| crystal | space group | case | theory | remark | result | observed |
|---|---|---|---|---|---|---|
| Au₃Sc | P6₃/mmc | (0001) slab, 4.8 Å thick | DFT (PBEsol) | doubtful | density of states N(E) averaged over approximately E_F ± 0.2 eV 0.395 states/eV per atom | - |
| Zn₃MgO₄ | Cm | (010) slab, 6.5 Å thick | RPBE | - | calculated lowest direct bandgap 2.138 eV | Zn3MgO4 (alloy, P63mc): band gap = 3.83 eV (film, optical absorption) |